Calculated properties

| Formula | Space group | System | Method | Result | lab value |
|---|---|---|---|---|---|
| RaTiS₃ | P6₃/mmc | (101̄0) face | r²SCAN+rVV10 | work function 4.3 eV | - |
| GaGeSe | P-3m1 | gap: HSE06, wavelength: 589, thickness: 500 | HSE06 (with r²SCAN's spin-orbit coupling added) | computed band gap with spin-orbit coupling 0.98 eV; computed excess of the least direct gap over the band gap with spin-orbit coupling 0.00 eV | - |
| LuHf₂Be₂Ge₂ | Immm | - | r²SCAN | volume 17 Å³/atom | - |
| In₄As₂Se₉ | P31m | - | r²SCAN+rVV10 | formation energy -0.5 eV/atom | - |
| half-Heusler HfPtSn | - | - | r²SCAN | volume 21 Å³/atom | volume = 20.94 Å³/atom (diffraction) |
| Ca₂SnO₄ (calcium orthostannate) | Pbam | - | r²SCAN | bulk modulus 132 GPa | bulk modulus = 125 GPa (orthorhombic Pb2PtO4-type, 300 K, high-pressure synchrotron powder XRD) |
| BeGeB₂N₄ | I4̄2m | - | r²SCAN | bulk modulus 288 GPa | - |
| Ni₃InGa₂ | P6/mmm | - | r²SCAN | volume 15 Å³/atom | - |
| Cu₁₅Zn₂₀FeS₃₆ | P3m1 | - | r²SCAN | bulk modulus 83 GPa | - |
| CaGeN2 | P212121 | (101) surface | r²SCAN+U | surface energy 1.6 J/m2 | - |
| NbV3O10 | Pc | - | r²SCAN+U | net magnetic moment 0.0 μB/atom | - |
| Ga₄AlAs₅ | I4̄ | - | r²SCAN | net magnetic moment 0.0 μB/atom | - |